DFT results

[vdW-DF] CuBiS2 (I-42d): volume = 27.0 Å³/atom; vs experiment: CuBiS2 (Pnma): volume = 21.81 Å³/atom (diffraction)
[AM05] Pb3SeO6 (R-3) (remark: doubtful: it includes the strain energy of another functional's geometry): formation energy = -0.89 eV/atom
[HSEsol] Fe2TeS6 (P4_2/mnm), at 15 GPa: computed band gap = 0.00 eV
[PBEsol+D3(BJ)] C22H32Se4 (P-1), on the lattice of C22H32S4 (remark: doubtful): mean electron effective mass = 4.50 m_e
[hybrid DFT (HSE06)] Zr5Al2B3 (R-3m): density of states within about 0.2 eV of the Fermi level = 0.438 states/eV per atom
[r²SCANh] Ruddlesden-Popper Sr2SnO4 (I4/mmm): computed smallest direct gap = 4.822 eV; vs experiment: Sr2SnO4 (Cmce): optical gap = 4.6 eV (roughly, at an unstated temperature, by optical absorption)
[DFT (r2SCAN)] GaBNSb (P3m1), at 3 GPa: density of states within about 0.4 eV of the Fermi level = 0.135 states/eV per atom
[DFT (r2SCAN)] SnZrTi2O8 (P422): formation energy = -2.99 eV/atom
[rev-vdW-DF2] In2ZrCl6 (P-31m), at 4.5 GPa: volume = 25.8 Å³/atom
[GW (G₀W₀@PBE)] RbF (Fm-3m), on the lattice of CsF: computed band gap = 8.37 eV; vs experiment: unstrained RbF (Fm-3m): band gap = 10.4 eV
[HSE06+D3] C8H16N2O8S2 (P-1): computed band gap = 4.78 eV
[N12] NiNb2O6 (P4_2/mnm) (remark: doubtful: it includes the strain energy of another functional's geometry): energy relative to the Cmmm order = -34.04 meV/atom
[HSE06@PBE] Cd4Se2STe (P1), P1 order with 80% unlike pairs: computed band gap = 1.33 eV
[PET-MAD-S 1.6 (machine-learned potential)] ZrAgIn (P-62m) (remark: without LO-TO splitting): highest zone-center phonon frequency = 174 cm-1
[HSE12s] MgAgAs-type ErNiSb, +1% biaxial strain in the (110) plane: net magnetic moment = 1.00 μB/atom
[PET-OMat-S (machine-learned potential)] U2RuGa8 (P4/mmm), +2.4% uniaxial strain along [001], other dimensions held (remark: not the ground state): energy relative to the unstrained cell = 4.956 meV/atom, uniaxial stress, positive in tension = 3.347 GPa
[SevenNet-l3i5+D3(BJ) (machine-learned potential)] LiO2Br (P4_2/ncm): shear modulus (Hill average) = 13.18 GPa, Young's modulus (Hill average) = 35.55 GPa, elastic constant C11 = 52.75 GPa, elastic constant C12 = 37.44 GPa, elastic constant C13 = 31.81 GPa, elastic constant C33 = 46.53 GPa
[DFT-PBEsol] IrNi2Ge4 (R-3m): formation energy = -0.29 eV/atom
[rev-vdW-DF2] HgO (P3_221) (remark: doubtful): lattice constant a = 3.624 Å, lattice constant c = 8.780 Å, mean distance to the nearest neighbour = 2.080 Å; vs experiment: a = 3.577, c = 8.681 Å (trigonal)
[PET-MAD-S 1.6 (machine-learned potential)] Ag4Cd2SnGeS8 (Pm), at 3 GPa: volume = 22.5 Å³/atom
[DFT (r2SCAN)] Nb3SnC (Cmcm), +2% biaxial strain in the (100) plane (remark: doubtful): density of states within about 0.2 eV of the Fermi level = 0.667 states/eV per atom, energy relative to the unstrained cell = 7.872 meV/atom
[PBEsol+DMFT] FeCo8 (I4/mmm), -2% uniaxial strain along [110]: largest lasting moment of a d shell in the paramagnet = 1.684 μB, largest instantaneous moment of a d shell = 2.339 μB, mass enhancement of the quasiparticles = 2.286
[DFT (r2SCAN)] Mg2FeH6 (Fm-3m), +4.5% shear strain between [110] and [001] (remark: without LO-TO splitting): highest zone-center phonon frequency = 1983 cm-1; vs experiment: unstrained Mg2FeH6 (Fm-3m): highest zone-centre phonon = 1873 cm⁻¹ (Raman and inelastic neutron scattering)
[TASK] Sc6N (P-31m): density of states within about 0.2 eV of the Fermi level = 1.446 states/eV per atom